According to GGA-PBEsol, the (110) surface of half-Heusler NiMnSb in F-43m (8.2 Å film) has a specific surface energy of 1.44 J/m2.

At the LDA level, the (100) surface of CaPd2Si2 in I4/mmm (6.2 Å film) shows a work function Φ of 3.91 eV.

At the LAK level, niobium replacing hafnium (site 2 of 2) in monoclinic Hf2MoWO10 in Cm, #8 (on 1 of 4 sublattice sites) shows a density of electronic states g(E) within roughly 0.4 eV on either side of the Fermi level of 0.054 states/eV per atom.

According to PET-OMat-S (machine-learned potential), rhombohedral EuCuO2 in R-3m, #166 has an average volume per atom of 16.9 A^3/atom. As measured, it has a volume of 16.23 Å³/atom (diffraction).

According to GGA-PBEsol, ε-Ag3Sn in Pmmn, #59 has an enthalpy of formation of -0.05 eV/atom. As measured, it has a formation enthalpy of -0.0433 eV/atom (ε, 298 K, nominal composition Ag0.744Sn0.256, tin solution calorimetry).

At the GGA-PBEsol level, the (11-20) surface of CdHg2Se3 in P3m1 (4.3 Å film) shows a conduction band minimum below the vacuum level of 4.10 eV.

According to GGA-PBEsol, the (001) facet of orthorhombic Hf2TiN3 in Immm, #71 (slab thickness = 18.7 Å) has a work function Φ of 3.54 eV.

At the GGA-PBEsol level, a two-dimensional (2D) nanosheet of BiSc2SbSe2Te4 (remark: doubtful: it includes the strain energy of another functional's geometry) shows a mixing enthalpy ΔH_mix with respect to BiSb3Se2Te4 and BiSc3Se2Te4 in the same 2D structure of 9.312 meV atom⁻¹.

At the r2SCAN+rVV10 level, neutral interstitial nitrogen in tetragonal InGaAl2N4 in P-42m, #111 (supercell size: 64 atoms) shows a M_tot per cell of 1 μB and a maximum spin magnetic moment on a single atom of 0.240 μB.

At the r²SCAN level, the (010) facet of monoclinic NiZnS4 in P2_1/c, #14 (slab thickness = 8.6 Å) shows a work function Φ of 4.92 eV.

At the LDA level, monoclinic Ge4SeS3 in Pm, #6 (remark: doubtful: it includes the strain energy of another functional's geometry) shows an alloy formation enthalpy from the Pnma parent compounds GeSe and GeS of 5.590 meV atom⁻¹.

At the PET-OMAD-S (machine-learned potential) level, the (100) facet of tetragonal tin monophosphide in I4mm, #107 (slab thickness = 7.7 Å) shows a specific surface energy of 0.75 J/m2.

At the SevenNet-0 (machine-learned potential) level, monoclinic LaCN2Cl in P2_1/m, #11 shows an enthalpy of formation of -1.34 eV/atom.

At the PBE+D4 level, the (010) facet of high-temperature lanthanum orthoborate (slab thickness = 5.1 Å) shows a computed band gap Eg of 3.59 eV.

According to GGA-PBEsol, a neutral missing aluminum atom in orthorhombic In3Al2P5 in Imm2, #44 (supercell size: 30 atoms) has an average outward breathing displacement of the defect's nearest neighbours of -0.231 Å and a displacement d_max of the most displaced host atom of 0.386 Å.

At the PET-OMat-S (machine-learned potential) level, monoclinic IrCoGe2 in P2_1, #4 shows an enthalpy of formation of -0.18 eV/atom.